DFT results

As measured, MoN (P63mc) has a shear modulus of 190 GPa (ultrasonic sound velocities). δ-MoN (space group P63mc) was studied in optB86b-vdW, where its polycrystalline shear modulus G equals 219 GPa, its Young's modulus (isotropic average) equals 543 GPa, its isotropic Poisson's ratio equals 0.242, its C11 equals 556 GPa, its C12 equals 200 GPa and its C13 equals 233 GPa. In experiments on LaRhO3 (Pnma), the band gap is 1.35 eV. Within r2SCAN0, LaRhO3 (space group Pnma) (on the r2SCAN structure) is found to have a computed bandgap energy of 3.2 eV.